Simulation summary

Ag$_{2}$ZnIn$_{2}$Se$_{4}$S [#8]
functional: LMBJ
computed bandgap energy: 0.95 eV

silicon(IV) oxide (SiO$_{2}$) [#72]
functional: PET-MAD-S 1.6 (machine-learned potential)
average volume per atom: 12.9 Å³/atom
lab value: SiO2 (P3121): volume = 12.58 Å³/atom (diffraction)

GaAl5PAs5 [P3m1], -1.2% biaxial strain in the (0001) plane
functional: GGA-PBEsol
total energy per atom referenced to zero strain: 3.432 meV atom⁻¹
half-trace of the in-plane stress tensor (compression negative): -2.081 GPa

WZnAl$_{2}$ [#119]
functional: HSE
arithmetic mean of the Voigt and Reuss shear moduli: 116.1 GPa
Young's modulus (Voigt–Reuss–Hill average): 279.8 GPa
elastic tensor component C$_{11}$: 282.6 GPa
elastic tensor component C$_{12}$: 130.1 GPa
elastic tensor component C$_{13}$: 69.83 GPa
elastic tensor component C$_{33}$: 317.9 GPa

Hf$_{2}$Ti$_{2}$O [#123]
functional: LAK
DOS within ~0.2 eV of E$_{F}$: 0.623 states/eV per atom

YZr$_{2}$B$_{6}$ [#191]
functional: r²SCAN
crystallographic density D$_{x}$: 5.718 g/cm³
⟨d$_{NN}$⟩: 2.069 Å
unit-cell edge length a: 5.563 Å
c-axis length: 3.643 Å
average nearest-neighbor distance at the 12-coordinate Zr site: 2.590 Å

half-Heusler HfIrAs [F-43m]
functional: r²SCAN
average volume per atom: 18.9 Å³/atom

Co$_{3}$Ni [#221], at 4.5 GPa
functional: r²SCAN
average volume per atom: 10.5 Å³/atom

VCrRu$_{2}$ [#123]
functional: GGA-PBEsol
crystallographic density D$_{x}$: 9.750 g/cm³
⟨d$_{NN}$⟩: 2.565 Å
average distance from V to its 8 nearest neighbors: 2.565 Å
average distance from Cr to its 8 nearest neighbors: 2.565 Å

monostrontium ruthenate (SrRuO$_{3}$) [#74]
functional: PBEsol+DMFT
maximum PM-phase persistent d-shell moment: 1.209 Bohr magnetons
instantaneous d-shell moment (maximum over sites): 1.851 Bohr magnetons
QP mass enhancement: 2.575

YBi$_{3}$O$_{2}$S$_{4}$ [#8]
functional: r2SCAN+D3(BJ)
remark: doubtful
CBM effective mass: 0.26 m0

zirconium(IV) oxide (ZrO$_{2}$) [#12]
functional: GGA-PBEsol
lowest zone-center optical phonon frequency (negative if imaginary): 122.8 cm^-1
average electronic part of the relative permittivity: 4.263
directionally averaged long-wavelength refractive index: 2.065
lab value: ZrO2 (phase not stated): electronic permittivity = 4.8 (refractive index squared), refractive index = 2.19 (average index)

Sn$_{2}$TiS$_{2}$Se$_{4}$ [#164], +1.5% (0001) biaxial strain
functional: rVV10
lowest zone-center optical phonon frequency (negative if imaginary): -150.9 cm^-1

Mg$_{3}$Au$_{2}$Cu [#65], keeping the Mg$_{3}$Ir$_{2}$Cu lattice
functional: mBEEF
DOS within ~0.2 eV of E$_{F}$: 0.247 states/eV per atom

In2Al4P3As3 [P3m1]
functional: r²SCAN
formation energy from the elements: -0.56 eV per atom

Ba$_{3}$SiSe$_{2}$S$_{2}$O [#8]
functional: GGA-PBEsol
arithmetic mean of the Voigt and Reuss shear moduli: 16.56 GPa
Young's modulus (Voigt–Reuss–Hill average): 43.32 GPa
highest Gamma-point phonon wavenumber of the calculated cell: 849.1 cm^-1
excess enthalpy over a mechanical mixture of R3m Ba$_{3}$SiS$_{4}$O and R3m Ba$_{3}$SiSe$_{4}$O: -4.196 meV atom⁻¹
Poisson's ratio from the Hill-averaged bulk and shear moduli: 0.308
longitudinal wave speed c$_{L}$ in a polycrystal: 3.670 km/s

Pb$_{5}$Se$_{4}$Te [#12]
functional: SevenNet-0 (machine-learned potential)
remark: without LO-TO splitting
highest-frequency Γ mode without LO–TO splitting: 124 cm^-1

IrNi$_{3}$ [#221]
functional: HSE
remark: doubtful
average v$_{F}$: 3.861 10⁵ m/s

Cu4SnGeS6 [Cm]
functional: HSE
remark: doubtful
hole eff. mass (directional harmonic avg.): 0.360 m0

BeZnS$_{2}$ [#31]
functional: GGA-PBEsol
lowest zone-center optical phonon frequency (negative if imaginary): 85.65 cm^-1
average electronic part of the relative permittivity: 5.763
directionally averaged long-wavelength refractive index: 2.401

MgYAu$_{2}$Hg$_{2}$ [#164], keeping the MgYAu$_{2}$Zn$_{2}$ lattice
functional: HSE
DOS within ~0.2 eV of E$_{F}$: 0.362 states/eV per atom

AsS$_{2}$ [#12], keeping the SbS$_{2}$ lattice
functional: HSE06+D3(BJ)
computed minimum direct energy gap: 2.004 eV

CuTlSe$_{2}$ [#115]
functional: PET-OMAD-S (machine-learned potential)
average volume per atom: 25.1 Å³/atom
lab value: CuTlSe2 (I-42d): volume = 24.81 Å³/atom (diffraction)

antifluorite dicalcium silicide, ε_[001] = +4.5%, uniaxial
functional: LDA
computed bandgap energy: 0.25 eV
lab value: unstrained Ca2Si (Pnma): band gap = 0.9 eV (298 K, from conductivity slope or optical absorption edge, not stated which)